Calculated properties

With HSE06, we obtain for SrMg3GeN4 in Cm a calculated energy gap of 2.42 eV.
Calculations on Li4Ni3Mn3O10 in P-1 with r2SCAN+rVV10 yield a theoretical density of 5.02 g/cm^3, a formation energy ΔEcp relative to the most competing phases of 28 meV/atom and an atomisation energy per atom of 4.93 eV atom⁻¹.
Calculations on hafnium oxide in Pca2_1 (NSP calculation) with r2SCAN yield a formation energy from the elements of -3.78 eV atom⁻¹. Experiment gives HfO2 (phase not stated) a formation enthalpy of -271.5 kcal/mol (298 K).
Calculations on Li2Ba2MnO4F3 in P-42_1m with r2SCAN yield a largest atom-resolved magnetic moment of 1.48 μ_B, a μ_0M_s of 0.00 T and an energy of the lowest non-ferromagnetic order relative to the ferromagnetic state of -1 meV per magnetic atom.
Calculations on CsPrPt2 in R-3m with r2SCAN (remark: 4f moments left out) yield a total magnetic moment per atom of 0.00 Bohr magnetons per atom.
With r2SCAN, we obtain for the (110) surface of W3Tc in Pm-3n a work function of 4.17 eV.
With r2SCAN, we obtain for Sr4CrOsTc2O12 in P-1 a calculated energy gap of 0.74 eV.
With r2SCAN, we obtain for Mn3Ge in I4mm a bulk modulus B of 85 GPa. In the lab, Mn3Ge (hexagonal kagome, antiferromagnetic, P63/mmc) shows a bulk modulus of 65.9 GPa (single crystal, 300 K, resonant ultrasound spectroscopy).
Calculations on Au3Ti4N3 in R-3m with r2SCAN yield a bulk modulus B of 199 GPa.
With PBEsol+DMFT at 600 K, we obtain for β-chromium phosphate (double counting: following, kelvin: 600) a smaller of the magnetic-ion shares of the valence and conduction band edge states in DMFT, taken as 0 when no gap exists or a wide band sets it of 78 % and a site-averaged persistent magnetic moment μ_Cr in DMFT of 3.0 μ_B.
With r2SCAN, we obtain for KUTaO6 in P4/nmm a calculated smallest direct gap of 2.08 eV.
With r2SCAN, we obtain for RbZn2PS in I4mm a volume per atom of 22.8 A^3/atom.
Calculations on SrMnCrO4 in P2_1/m with r2SCAN yield a volume per atom of 12.8 A^3/atom.
With r2SCAN+rVV10, we obtain for CuCl2 in Pnnm a largest atom-resolved magnetic moment of 0.58 μ_B, a μ_0M_s of 0.18 T and an energy of the lowest non-ferromagnetic order relative to the ferromagnetic state of 0.0 meV per magnetic atom. In experiments on CuCl2 (monoclinic layered, C2/m), the ordered moment is 0.5 μB (for Cu, 2 K, neutron powder diffraction).
With HSE06, we obtain for Cs2NaTlW2O8 in P3m1 a volume per atom of 20.4 A^3/atom.
Calculations on La2MoO6 in P-62m with r2SCAN yield a calculated energy gap of 2.19 eV. Experimentally, La2MoO6 (I-42m) has a band gap of 3.65 eV (powder, absorption edge from reflection spectrum).